First-principles data

* BaSr2Ga2Si2 (space group Immm), (010) surface, 12.1 Å film: r²SCAN surface formation energy 0.96 J/m²
* InAuNiSn (space group #12): PBEsol Debye temperature (elastic) 229.0 K
* Pt7Ag (space group Fm-3m), neutral Pt vacancy (next to 12 Pt), 32-atom cell, Ag-rich: TM (remark: doubtful: it includes the strain energy of another functional's geometry) formation energy E$_f$ 2.12 eV
* MnPdO$_4$ (space group #14): PBEsol (remark: doubtful: it relaxed to a cell whose proportions differ from the given one's by over 8%) calculated energy gap between occupied and unoccupied states 0.083 eV
* V2AlN (space group P63/mmc), neutral Al-on-V antisite, 32-atom cell: r2SCAN+D3(BJ)-ATM density of electronic states g(E) within roughly 0.4 eV on either side of the Fermi level 0.649 states/eV per atom
* Zr$_4$C$_2$SbS (space group #187), (11$\bar{2}$0) facet, t$_{film}$ = 8.5 Å: r²SCAN average nearest-neighbor distance ⟨d$_{NN}$⟩ 2.371 Å, extent of the slab's atomic coordinates along the surface normal 7.719 Å, shortest interatomic contact 2.203 Å
* TaW$_5$Mo$_6$ (space group #71), neutral $\mathrm{W_{Mo}}$ center (next to 2 Ta and 6 W), 24 atoms per supercell, pure elements as reference: rev-vdW-DF2 (remark: doubtful: it includes the strain energy of another functional's geometry) formation energy E$_f$ 0.05 eV
* Zr$_3$GaN (space group #63), $\mathrm{C_{N}}$ center, 1 of 6 replaced: LDA (remark: doubtful: it includes the strain energy of another functional's geometry) substitution energy E$_{sub}$ 2.79 eV
* delafossite AgAlO2 (space group R-3m), Ni substituting for Al, 1 in 7: OFR2 total spin moment m$_s$ of the cell 1 μB, largest on-site spin moment 0.870 μB
* Pt$_3$Pd$_3$Zn (space group #176): PBEsol+U density of electronic states g(E) within roughly 0.4 eV on either side of the Fermi level 1.274 states/eV per atom
* PtNiGa (space group #12), (100) facet, t$_{film}$ = 12.0 Å: MACE-MPA-0 (machine-learned potential) surface formation energy 1.47 J/m²
* MgCd2STe2 (space group Cm), (010) surface, 11.0 Å film: HISS+SOC E$_{vac}$ − E$_{CBM}$ 3.48 eV
* NbSi$_4$C$_5$ (space group #119): r2SCAN+SOC density of electronic states g(E) within roughly 0.4 eV on either side of the Fermi level 0.289 states/eV per atom
* GaS (space group R-3m), Ta substituting for Ga, 1 in 14: rVV10 (remark: doubtful) calculated largest energy gap near the Fermi level 0.549 eV; vs experiment: GaS (3-layer polytype, R-3m): band gap 2.55 eV (film, room-temperature photoluminescence)
* Sc$_4$GeTe$_3$ (space group #65): r2SCAN+SOC density of electronic states g(E) within roughly 0.4 eV on either side of the Fermi level 0.497 states/eV per atom
* MoCr (space group #227): PBEsol V/N 13.3 A^3/atom
* Cr$_3$Ge (space group #223), $\mathrm{Zn_{Cr}}$ center, 1 of 24 replaced: OFR2 (remark: doubtful: it includes the strain energy of another functional's geometry) substitution energy E$_{sub}$ 1.61 eV
* Sc2Ni3SnGe (space group Pm): BEEF-vdW formation energy -0.59 eV atom⁻¹
* ordered In$_{0.4}$Ga$_{0.6}$P$_{0.6}$Sb$_{0.4}$ (space group #8), neutral $\mathrm{Sb_{Ga}}$ center (next to 4 P), 30 atoms per supercell, pure elements as reference: PBEsol formation energy E$_f$ 1.48 eV
* LaAgO (space group #129): r²SCAN unit-cell parameter a 4.055 Å, lattice parameter c 7.781 Å, density 6.820 g cm⁻³, average nearest-neighbor distance ⟨d$_{NN}$⟩ 2.593 Å, shortest interatomic contact 2.367 Å
* Sc$_4$P$_3$S (space group #65): PET-MAD-S 1.6 (machine-learned potential) V/N 18.5 A^3/atom
* Cd4Te3Se (space group Cm): OFR2 formation energy -0.51 eV atom⁻¹
* ZrRu$_6$P$_4$ (space group #187): HSE12 density of electronic states g(E) within roughly 0.4 eV on either side of the Fermi level 0.240 states/eV per atom
* LiCuIn$_2$Se$_4$ (space group #121), neutral $\mathrm{V_{Se}}$ center, cell size N$_{atoms}$ = 32: PBEsol+D3 calculated largest energy gap near the Fermi level 0.217 eV, calculated energy gap between occupied and unoccupied states 0.217 eV; vs experiment: undoped LiCuIn2Se4 (alloy, I-42d): band gap 1.5 eV
* Ta$_2$Al (space group #141), (001) facet, t$_{film}$ = 12.9 Å: r2SCAN+SOC work function Φ 4.59 eV
* HfNi4P2 (space group P42/mnm), (001) surface, 8.8 Å film: vdW-DF3-opt1 density of electronic states g(E) within roughly 0.2 eV on either side of the Fermi level 0.734 states/eV per atom
* Rb$_3$IrO$_4$ (space group #139): r²SCAN unit-cell parameter a 6.542 Å, lattice parameter c 7.412 Å
* SbS (space group #164), $\mathrm{As_{Sb}}$ center (site 2 of 3), 1 of 24 replaced: rVV10 unit-cell parameter a 4.057 Å, lattice parameter c 22.26 Å, mean distance between the dopant and its 6 nearest neighbours 2.793 Å, per-atom volume change ΔV/V$_0$ 0.210 %
* ordered In$_{0.5}$Al$_{1.5}$BP$_3$ (space group #1), $\mathrm{Ge_{In}}$ center, 1 of 4 replaced: SCAN+rVV10 (remark: doubtful: it includes the strain energy of another functional's geometry) substitution energy E$_{sub}$ 0.70 eV
* YB4 (space group P4/mbm), Cd substituting for Y, 1 in 8: r2SCAN+SOC density of electronic states g(E) within roughly 0.4 eV on either side of the Fermi level 0.118 states/eV per atom
* La4Te3S (space group R-3m), (11-20) surface, 6.5 Å film: r²SCAN density of electronic states g(E) within roughly 0.2 eV on either side of the Fermi level 0.581 states/eV per atom
* LiSb3O4Cl2 (space group Amm2), Mg substituting for Sb (site 1 of 3), 1 in 9: r2SCAN+SOC calculated largest energy gap near the Fermi level 2.914 eV, calculated energy gap between occupied and unoccupied states 0.000 eV